Calculated properties

crystal & space group & system & lab value & theory & remark & result \\
\hline
cubic LAO & - & - & LaAlO3 (R-3c): band gap = 5.6 eV (single crystal, optical measurement) & HSE06@PBE & - & calculated smallest direct gap 5.315 eV \\
Pb2ZrTiO6 & P4mm & - & - & PBEsol & - & V/N 14 A^3/atom \\
rhombohedral magnesium germanium nitride & R$\bar{3}$m & - & - & PBEsol & - & electron band mass 0.39 m_0 \\
monoclinic ZrMoO$_{5}$ & Pm & - & - & PBE & doubtful: it includes the strain energy of another functional's geometry & E$_{form}$ -2.5 eV per atom \\
W4S3Se4Te & Cm & +0.8% uniaxial strain along [010] & - & r2SCAN+D3(BJ) & - & longest Te bond length in the first coordination shell 2.701 Å; mean transverse normal strain -0.152 % \\
trigonal HfWC & P3m1 & - & - & PBEsol & - & V/N 14 A^3/atom \\
cubic BST50 & Fm$\bar{3}$m & - & Ba0.5Sr0.5TiO3 (alloy, Pm-3m): optical gap = 3.2 eV (film, spin-coated at 8000 rpm on Si(100), annealed 850 C, reflectance Tauc plot) & HSE06 & - & calculated energy band gap 3.2 eV \\
rhombohedral CuBiO$_{2}$ & R$\bar{3}$m & - & - & PBEsol & doubtful & average DOS within approximately ±0.2 eV of the Fermi level 0.142 states/eV per atom \\
HfRu2N3 & P-3m1 & - & - & PBE & - & V/N 10 A^3/atom \\
ilmenite magnesium titanate & - & - & - & LDA & doubtful & electron band mass 3.44 m_0 \\
tetragonal BaPt$_{2}$S$_{3}$ & P4$_{1}$2$_{1}$2 & - & - & HSE06@PBE & - & calculated energy band gap 2.0 eV \\
Ni & Fm-3m & - & density = 8.9 g/cm³ (fibre), a = 3.52 Å & PBE & - & mass density 8.957 g/cm³; mean distance to the closest neighbouring atom 2.487 Å; cell length a 3.518 Å; average of the 12 shortest interatomic distances from the Ni site 2.487 Å \\